Task: estimate the r²SCAN+rVV10 result for Mg substituting for Ca in CaZn (P63/mmc) (25% Mg).
Answer: electronic DOS in a window of about ±0.4 eV centered on the Fermi energy 0.581 states/eV per atom

Task: estimate the optB88-vdW result for In-site Mn in 3R-CuInO2 (1 in 7).
Answer: net μ_spin per cell 3.926 Bohr magnetons and maximum local spin moment 3.627 Bohr magnetons

Task: estimate the DFT-PBEsol result for BeZnTe2 (Cm) (remark: doubtful).
Answer: m_e* 0.29 m_0

Task: estimate the DFT-r2SCAN result for the SrYSe2F (101) surface (P4/nmm) (7.8 Å film).
Answer: E_surf 0.64 J m-2

Q: What does DFT-r2SCAN give for the Y4CoAg (110) surface (C2/c) (13.5 Å film)?
A: The vacuum work function is 3.14 eV.

Task: estimate the DFT-r2SCAN result for a neutral Hg vacancy in MgSn2HgTe4 (P2/m) (32-atom cell, from the pure elements).
Answer: defect formation enthalpy ΔH_f -0.05 eV

Q: What does DFT-HSE06 give for the (100) surface of Co3Ga2Ge2 (Immm) (9.7 Å film)?
A: The vacuum work function is 4.80 eV.

Q: What does DFT-HSE06 give for NaHgSe (C2/m)?
A: The minimum interatomic distance is 2.492 Å.

Q: What does DFT-PBEsol give for the NbRhNi (100) surface (Amm2) (5.8 Å film)?
A: The electronic DOS in a window of about ±0.2 eV centered on the Fermi energy is 0.741 states/eV per atom.

Q: What does PET-OMat-S (machine-learned potential) give for the LaPdCd (10-10) surface (P-62m) (6.6 Å film)?
A: The E_surf is 0.93 J m-2.

Task: estimate the DFT-HSE06 result for Au-site As in fluorite-type AuIn2 (1 in 8) (remark: doubtful).
Answer: substitution energy 1.00 eV

Q: What does PBEsol+U give for Ba3RuFe2O9 (P-3m1)?
A: The electronic DOS in a window of about ±0.4 eV centered on the Fermi energy is 0.402 states/eV per atom, the spin polarisation near the Fermi level is 58.20 % and the maximum local spin moment is 4.131 Bohr magnetons.

Q: What does DFT-r2SCAN give for the CaV2O6 (001) surface (C2/c) (8.3 Å film)?
A: The valence band maximum below the vacuum level is 7.07 eV.

Measurements on MgZn2O3 (alloy, P63mc) find a band gap of 3.99 eV (film, optical transmission).
Task: estimate the AM05 result for the (010) surface of MgZn2O3 (Pmn21) (9.6 Å film).
Answer: calculated E_g (direct) 1.626 eV

Q: What does PET-OMAD-S+D3(BJ) (machine-learned potential) give for a neutral Al vacancy (site 3 of 3) in ordered In0.625Al0.375As (Pm) (32-atom cell, from the pure elements)?
A: The defect formation enthalpy ΔH_f is 3.30 eV.

Q: What does r²SCAN+D3(BJ) give for a neutral Se-on-S antisite (site 4 of 4) in Hf2SnS4Se2 (P3m1) (36-atom cell, from the pure elements)?
A: The defect formation enthalpy ΔH_f is 0.52 eV.

Q: What does DFT-PBEsol give for La3Au2Ag3 (P-62m)?
A: The elastic constant C33 is 99.80 GPa, the elastic constant C44 is 27.84 GPa, the ν_VRH is 0.351, the longitudinal wave speed c_L in a polycrystal is 3.317 km s⁻¹, the polycrystalline transverse sound velocity is 1.589 km s⁻¹ and the elastic-constant Debye temperature T_D is 183.2 K.

Task: estimate the MS-B86bl result for the HfMnAu4 (101) surface (P4/mmm) (9.6 Å film) (remark: doubtful: it includes the strain energy of another functional's geometry).
Answer: E_surf 1.66 J m-2

Task: estimate the optPBE-vdW result for Ni-site Mn in V6IrNi (Pm-3) (1 in 4).
Answer: electronic DOS in a window of about ±0.4 eV centered on the Fermi energy 0.962 states/eV per atom

Q: What does HSE12s give for the (010) surface of Ba2SrAl2As4 (C2/m) (8.3 Å film) (remark: doubtful: it includes the strain energy of another functional's geometry)?
A: The E_surf is 0.83 J m-2.

Q: What does DFT-PBEsol give for Ti4C (R-3m)?
A: The volume per atom is 14.6 Å3/atom.

Task: estimate the DFT-r2SCAN result for O substituting for N (site 3 of 3) in Hf6TiC4N3 (R3m) (1 in 12) (remark: doubtful).
Answer: electronic DOS in a window of about ±0.4 eV centered on the Fermi energy 0.226 states/eV per atom

Task: estimate the DFT-PBEsol result for Si-site Al in Sc5SiS4 (I4/m) (1 in 4).
Answer: electronic DOS in a window of about ±0.4 eV centered on the Fermi energy 0.401 states/eV per atom

Q: What does DFT-PBEsol give for the (110) surface of SrCaPdGa (Amm2) (10.7 Å film)?
A: The electronic DOS in a window of about ±0.2 eV centered on the Fermi energy is 0.734 states/eV per atom.